Calculated properties

GAM run on Mg3ScNi4 [#123] finished: calculated band gap = 0.00 eV
r²SCAN run on (010) La2PdCu surface [#38], thickness t = 5.9 Å finished: calculated band gap = 0.00 eV
r2SCANh run on InGaB2As2P2 [P1] finished: calculated band gap = 0.85 eV
GGA-PBEsol run on (010) Ag2GeSiS4 surface [#31], thickness t = 12.8 Å finished: calculated band gap = 1.48 eV
vdW-DF-cx run on CsCaHF2 [#123] finished: calculated band gap = 4.39 eV
HSE06 run on Cu2ZnI4 [I-42m], (101) surface, 10.6 Å film finished: calculated band gap = 3.42 eV [observed: Cu2ZnI4 (I-42m): band gap = 3.1 eV (film, optical absorption)]
HSE06 run on La2NiAl4Ge2 [I4/mmm], (101) surface, 12.4 Å film finished: calculated band gap = 0.00 eV
HSE06 run on NaO3 [Imm2], (010) surface, 10.8 Å film finished: calculated band gap = 0.00 eV
HISS run on (010) Mg2CdO3 surface [#9], thickness t = 5.0 Å finished: calculated band gap = 3.99 eV
HSE06 run on (001) MoSn2O6 surface [#136], thickness t = 14.6 Å (remark: doubtful) finished: calculated band gap = 0.62 eV
rev-vdW-DF2 run on IrRhZnSn, film, in (110) orientation,, ~9 Å thick finished: calculated band gap = 0.00 eV
HSE06 run on (10-10) SrAu2Cu surface [#166], thickness t = 5.1 Å finished: calculated band gap = 0.00 eV